{"compound": "CdS (cadmium(II) sulfide)", "space_group": "P4/nmm, No. 129", "experiment": "CdS (hexagonal, P63mc): band gap 2.53 eV", "method": "HSE06", "calculated band gap [eV]": 2.03}
{"compound": "RbBa4Zr4N8F", "space_group": "P4/nmm, No. 129", "method": "HSE06", "calculated band gap [eV]": 2.08}
{"compound": "LiZn4InN4", "space_group": "C2, No. 5", "method": "HSE06", "calculated band gap [eV]": 0.74}
{"compound": "HfSe3 (hafnium triselenide)", "space_group": "P2_1/m, No. 11", "experiment": "band gap 1.02 eV", "method": "HSE06+D3", "calculated band gap [eV]": 0.64}
{"compound": "MgHf4TiCo5Sb5Te", "space_group": "P3m1, No. 156", "method": "HSE06", "calculated band gap [eV]": 0.53}
{"compound": "Sc10TaNb9O40", "space_group": "C2, No. 5", "method": "DD-RSH-CAM with spin-orbit coupling", "calculated band gap [eV]": 5.07}
{"compound": "Sr2MgTeO6", "space_group": "I4/m, No. 87", "method": "G0W0 with spin-orbit coupling", "calculated band gap [eV]": 5.60}
{"compound": "NiGa12O19", "space_group": "P1, No. 1", "method": "HSE06", "calculated band gap [eV]": 3.36}
{"compound": "Y2Sc2Te3Se2S2", "space_group": "P-1, No. 2", "method": "r2SCAN", "calculated band gap [eV]": 0.48}
{"compound": "Ge3SiTe6", "space_group": "R3", "method": "r²SCAN+rVV10", "calculated band gap [eV]": 1.11}
{"compound": "LiAgIn2Te4", "space_group": "I-42m", "method": "r2SCAN", "calculated band gap [eV]": 0.84}
{"compound": "ZnBe31O32", "space_group": "P3m1, No. 156", "method": "r2SCAN", "calculated band gap [eV]": 6.83}